DFT results

Mn₂CrSrF₈(1 0 0) (Cmmm), d_slab = 7.0 Å / r2SCAN+rVV10 (remark: not the ground state) / CBM depth below vacuum 3.12 eV
Zn₂MgF₆(101̄0) (P3̄1m), d_slab = 8.8 Å / r2SCAN meta-GGA / CBM depth below vacuum 2.99 eV
AuAgCa₂As₂, (11-20) film, approximately 9 Å thick / HSE06 hybrid DFT (remark: doubtful: this k-mesh is coarse for a metal) / CBM depth below vacuum 3.34 eV
Bi₂ScS₄Cl(0 1 0) (C2/m), d_slab = 3.9 Å / HISS / CBM depth below vacuum 4.02 eV
VAgCs₂S₄(0 1 0) (Fddd), d_slab = 10.5 Å / DFT-LDA / CBM depth below vacuum 3.96 eV
CoO8Cl2 (R-3), sheet, 1 layer / r2SCAN meta-GGA / CBM depth below vacuum 5.94 eV
Hf₂SSe₃, Te replacing Se (site 1 of 3) in a sheet, 1 out of 18 / GGA-PBEsol / CBM depth below vacuum 5.10 eV
Ni₂ZrCaSb₂(112̄0) (R3m), d_slab = 8.7 Å / HSE06 hybrid DFT / CBM depth below vacuum 3.29 eV
TiZr₂HfS₈, neutral vacancy on the S sublattice (site 8 of 8) in a sheet, 36-atom supercell / HSE06 hybrid DFT (remark: doubtful) / CBM depth below vacuum 5.01 eV
HgZnSeTe (Pmn21), (100) surface, 6.4 Å film / r2SCAN meta-GGA / CBM depth below vacuum 3.95 eV
Al₂GaTe₃ (C2/m), sheet, 2-layer / rVV10 / CBM depth below vacuum 3.75 eV
Ga₂CuAsSe₂(0 1 0) (Cmc2₁), d_slab = 10.3 Å / PBEsol+D3 / CBM depth below vacuum 4.13 eV
SnPb₄Se₄Te(112̄0) (R3̄m), d_slab = 4.3 Å / HSE06 hybrid DFT / CBM depth below vacuum 3.14 eV
CaHgI2 (R-3m), (11-20) surface, 11.0 Å film / HSE06 hybrid DFT / CBM depth below vacuum 2.12 eV
AlInPAs(0 1 0) (Cm), d_slab = 10.2 Å / WC / CBM depth below vacuum 4.22 eV
CoAuNa₂O₄(0 1 0) (Amm2), d_slab = 5.4 Å / HSE06 hybrid DFT (remark: not the ground state) / CBM depth below vacuum 3.18 eV
B2NP (Pmn21), (100) surface, 10.0 Å film / MS0 / CBM depth below vacuum 3.87 eV
Sc4BBrCl4 (C2/m), (010) surface, 3.6 Å film / GGA-PBEsol / CBM depth below vacuum 2.84 eV
AlIn₄P₂Sb₃(1 0 0) (C2), d_slab = 9.7 Å / GGA-PBEsol / CBM depth below vacuum 3.58 eV
ZnHg₂S₃(1 0 0) (Cmc2₁), d_slab = 12.1 Å / r2SCAN+D3(BJ) / CBM depth below vacuum 4.59 eV
MoWSTe₃ (P2₁/m), sheet, 1-layer / TPSS (remark: doubtful) / CBM depth below vacuum 4.01 eV
Al₃Ga₂P₅(1 0 0) (C2), d_slab = 17.3 Å / TASK / CBM depth below vacuum 4.12 eV
MgZn2N2 (P-3m1), (10-11) surface, 5.1 Å film / HSE06 hybrid DFT / CBM depth below vacuum 3.04 eV
TaSr₂RbO₅(0 1 0) (Immm), d_slab = 12.5 Å / r2SCAN meta-GGA / CBM depth below vacuum 2.56 eV
ZnHgCdS₃(1 0 0) (P2₁), d_slab = 6.0 Å / BEEF-vdW / CBM depth below vacuum 4.27 eV
Ga₃BNAs₃(0 1 0) (Cm), d_slab = 9.1 Å / r2SCAN meta-GGA / CBM depth below vacuum 4.27 eV
PtLa₂Se(112̄0) (P6₃/mmc), d_slab = 6.2 Å / HSE06 hybrid DFT (remark: doubtful: this k-mesh is coarse for a metal) / CBM depth below vacuum 2.58 eV
SnSrF₆(0 0 1) (Fm3̄m), d_slab = 8.7 Å / HISS+SOC / CBM depth below vacuum 2.96 eV
TlKSe₂(1 0 0) (I4/mcm), d_slab = 12.0 Å / GGA-PBEsol / CBM depth below vacuum 4.32 eV
Hg2Zn3Se3Te2 (Cm), (010) surface, 8.5 Å film / r2SCAN+D3(BJ)-ATM / CBM depth below vacuum 4.06 eV
InSbSe₃, sheet / HSE06 hybrid DFT (remark: doubtful) / CBM depth below vacuum 4.43 eV
molybdenum ditelluride (MoTe₂) (P6̄m2), sheet, 4-layer / HSE06 hybrid DFT / CBM depth below vacuum 3.69 eV [measured: MoTe2 (P63/mmc): electron affinity = 4.14 eV (film, 5.6 nm, UPS valence edge combined with the Tauc gap)]